1. GaPd6W (P4/mmm), biaxially strained by +2% in the (100) plane: MACE-MPA-0 (machine-learned potential) mean atomic volume 15 Å³/atom
2. Al5CuPtAg (P4mm): PET-OMat-S (machine-learned potential) mean atomic volume 15 Å³/atom
3. Ta5In11 (P4mm): GGA-PBEsol mean atomic volume 20 Å³/atom
4. ordered PbHgS0.5Se1.5 (R3m): r2SCAN+rVV10 mean atomic volume 32 Å³/atom
5. ordered Sc4Al0.5In0.5BiN2 (Imm2), biaxially strained by +1% in the (001) plane: r2SCAN meta-GGA mean atomic volume 17 Å³/atom
6. Al5Ni2PtCo2 (P4mm): r2SCAN meta-GGA mean atomic volume 12 Å³/atom
7. Y3As2Bi (P-3m1), ordered, space group P3m1, 33% unlike pairs: MACE-MPA-0 (machine-learned potential) mean atomic volume 27 Å³/atom
8. Al2WTi2 (C2/m), biaxially strained by +2.4% in the (001) plane: PET-OMat-S (machine-learned potential) mean atomic volume 17 Å³/atom
9. Y2ScAlO6 (R-3): SevenNet-l3i5 (machine-learned potential) mean atomic volume 12 Å³/atom
10. CdO (P63mc), at 8 GPa: r2SCAN meta-GGA mean atomic volume 15 Å³/atom [measured: CdO (Fm-3m) at ambient pressure: volume 12.94 Å³/atom (diffraction)]
11. Sr2Au2PAs (P-6m2): WC mean atomic volume 24 Å³/atom
12. Cs2RbTaS2Se2 (Ccc2): GGA-PBEsol mean atomic volume 36 Å³/atom
13. SnPb3Cd2S6 (P3m1): PET-MAD-S 1.6 (machine-learned potential) mean atomic volume 24 Å³/atom
14. Y2MgSiN4 (I-42m): GGA-PBEsol mean atomic volume 14 Å³/atom
15. CoMg2O3 (Immm): SevenNet-0 (machine-learned potential) (remark: not the ground state) mean atomic volume 10 Å³/atom
16. RbClF (I4/mmm): GGA-PBEsol mean atomic volume 24 Å³/atom
17. GaAl5P5As (P3m1), -1.2% biaxial strain in the (0001) plane: HSE06 hybrid DFT mean atomic volume 20 Å³/atom
18. AlW6Mo (P4/mmm): r2SCAN meta-GGA mean atomic volume 16 Å³/atom
19. NiNa2O2 (Immm), biaxially strained by -1.5% in the (100) plane: GGA-PBEsol mean atomic volume 12 Å³/atom [measured: unstrained NiNa2O2 (Cmc21): volume 11.84 Å³/atom (diffraction)]
20. NbAu6Ag (C2/m), -1.2% uniaxial strain along [001]: r2SCAN meta-GGA mean atomic volume 17 Å³/atom
21. Pt8Ti (I4/mmm), -0.5% uniaxial strain parallel to [001]: EAM (force field) mean atomic volume 15 Å³/atom [measured: unstrained Pt8Ti (I4/mmm): volume 14.96 Å³/atom (diffraction)]
22. AgBiOSe (P4/nmm): r2SCAN meta-GGA mean atomic volume 19 Å³/atom
23. ordered Cd0.5Zn0.5Te (P-4m2), +3% uniaxial strain parallel to [110]: Stillinger-Weber (force field) mean atomic volume 31 Å³/atom
24. C10H4N2S2 (P-1): DFT-LDA mean atomic volume 11 Å³/atom [measured: volume 12.78 Å³/atom (173 K, diffraction)]
25. MnFe2 (C2/m): PET-OMat-S (machine-learned potential) mean atomic volume 11 Å³/atom
26. SrSb2 (P21/m): PET-OMAD-S (machine-learned potential) mean atomic volume 30 Å³/atom
27. Ti3SnC2Se2 (P3m1): MS-PBEl mean atomic volume 16 Å³/atom
28. InSbP2O8 (C2/m): r2SCAN meta-GGA mean atomic volume 15 Å³/atom
29. CrCa2O3I (P4/nmm): PET-OMat-S+D3(BJ) (machine-learned potential) mean atomic volume 17 Å³/atom
30. Sn2TaSSe5 (P3m1), biaxially strained by -1.5% in the (0001) plane: r2SCAN+D3(BJ) mean atomic volume 24 Å³/atom
31. AgCu3Ni6Ca2 (Imm2), -1.5% uniaxial strain parallel to [001]: MACE-MPA-0 (machine-learned potential) mean atomic volume 15 Å³/atom
32. PtCaSb2 (P4/nmm): r2SCAN meta-GGA mean atomic volume 25 Å³/atom